{"compound": "K4SeSO6", "space_group": "P3m1, trigonal", "system": "-2% biaxial strain in the (0001) plane", "method": "r²SCAN", "calculated minimum direct energy gap [eV]": 4.902}
{"compound": "Ga7AlS8", "space_group": "P3m1, trigonal", "system": "-0.5% uniaxial strain along [11-20]", "method": "HSE06+D3(BJ)", "calculated minimum direct energy gap [eV]": 2.839, "elastic strain energy [meV atom⁻¹]": 0.189, "uniaxial stress σ (positive in tension) [GPa]": -0.586}
{"compound": "MgZn5O6", "space_group": "P-3m1, trigonal", "system": "+0.5% uniaxial strain along [0001]", "method": "WC", "calculated minimum direct energy gap [eV]": 1.273}
{"compound": "SiCl3", "space_group": "R-3, rhombohedral", "system": "at 4 GPa", "method": "HSE06+D3", "calculated minimum direct energy gap [eV]": 6.361}
{"compound": "Zr3N4", "space_group": "R-3m, rhombohedral", "system": "+0.8% biaxial strain in the (0001) plane", "method": "evGW0@r²SCAN", "calculated minimum direct energy gap [eV]": 1.620, "experiment": "unstrained Zr3N4 (cubic Th3P4 type, I-43d): band gap 1.6 eV (direct; spectroscopy combined with theory, soft X-ray spectroscopy)"}
{"compound": "InAlSTe", "space_group": "Pm, monoclinic", "system": "+1% biaxial strain in the (001) plane", "method": "HLE17", "calculated minimum direct energy gap [eV]": 1.771}
{"compound": "Na2PbCdCl6", "space_group": "R3, rhombohedral", "method": "GW (G0W0@HSE06)", "calculated minimum direct energy gap [eV]": 6.134}
{"compound": "SiP", "space_group": "R3m, rhombohedral", "system": "on the lattice of GeP", "method": "HISS", "calculated minimum direct energy gap [eV]": 2.702, "experiment": "unstrained SiP (Cmc21): band gap 1.71 eV"}
{"compound": "ScIn3GaN5", "space_group": "R3m, rhombohedral", "system": "-1.5% biaxial strain in the (0001) plane", "method": "HSE06", "calculated minimum direct energy gap [eV]": 1.479, "elastic strain energy [meV atom⁻¹]": 6.384, "half-trace of the in-plane stress tensor (compression negative) [GPa]": -4.814}
{"compound": "LiSrP", "space_group": "P-6m2", "system": "+2.4% biaxial strain in the (11-20) plane, other dimensions held", "method": "HSE06", "calculated minimum direct energy gap [eV]": 1.707, "elastic strain energy [meV atom⁻¹]": 8.671, "half-trace of the in-plane stress tensor (compression negative) [GPa]": 2.443}
{"compound": "BaCN2", "space_group": "R-3m, rhombohedral", "system": "+1% biaxial strain in the (0001) plane", "method": "GW (G0W0@r²SCAN)", "calculated minimum direct energy gap [eV]": 5.717}
{"compound": "KNaLiVSe4", "space_group": "I-4", "method": "r²SCAN", "calculated minimum direct energy gap [eV]": 1.216}
{"compound": "CdHgZn2Se4", "space_group": "P3m1, trigonal", "system": "at 6 GPa", "method": "HSE06", "calculated minimum direct energy gap [eV]": 1.261}
{"compound": "LiAgAl2S4", "space_group": "I-4, tetragonal", "system": "on the lattice of LiAgAl2Se4", "method": "MGGAC", "calculated minimum direct energy gap [eV]": 3.516}
{"compound": "Ga3AlN4", "space_group": "I-42m", "method": "HSE06", "calculated minimum direct energy gap [eV]": 3.626, "experiment": "Ga3AlN4 (alloy, P63mc): band gap 3.95 eV (film, 106 nm, 300 K, spectroscopic ellipsometry)"}
{"compound": "Zn4SSe3", "space_group": "P-43m, cubic", "system": "at 4 GPa", "method": "PBEsol", "calculated minimum direct energy gap [eV]": 1.595}
{"compound": "RbKAuAs", "space_group": "Amm2", "method": "OFR2", "calculated minimum direct energy gap [eV]": 1.053}
{"compound": "Rb2ZnO2", "space_group": "Ibam, orthorhombic", "method": "HSE06", "calculated minimum direct energy gap [eV]": 3.585}
{"compound": "InGaBP3", "space_group": "Imm2", "system": "on the lattice of InGaBAs3", "method": "optB88-vdW", "calculated minimum direct energy gap [eV]": 0.369}
{"compound": "Cd5MgS4Te2", "space_group": "P3m1, trigonal", "method": "HISS", "calculated minimum direct energy gap [eV]": 1.110, "harmonic average of the effective mass of holes over crystal directions [mₑ]": 0.350}
{"compound": "CdZn3Si2O8", "space_group": "R-3m, rhombohedral", "method": "HISS", "calculated minimum direct energy gap [eV]": 5.056}
{"compound": "Ta2O5", "space_group": "Cmmm, orthorhombic", "system": "+1.5% shear strain between [001] and [100]", "method": "HSE06", "calculated minimum direct energy gap [eV]": 4.294, "experiment": "unstrained Ta2O5 (Amm2): band gap 4.0 eV (powder, diffuse reflectance)"}
{"compound": "RbBaAs", "space_group": "F-43m, cubic", "method": "HSE06", "calculated minimum direct energy gap [eV]": 1.850, "harmonic average of the effective mass of holes over crystal directions [mₑ]": 1.136}
{"compound": "BaSrMo2O8", "space_group": "Pm, monoclinic", "system": "-1.6% biaxial strain in the (100) plane", "method": "DSH", "calculated minimum direct energy gap [eV]": 7.654, "experiment": "BaSrMo2O8 (alloy, I41/a): band gap 4.71 eV (nanostructure, UV-visible absorption)"}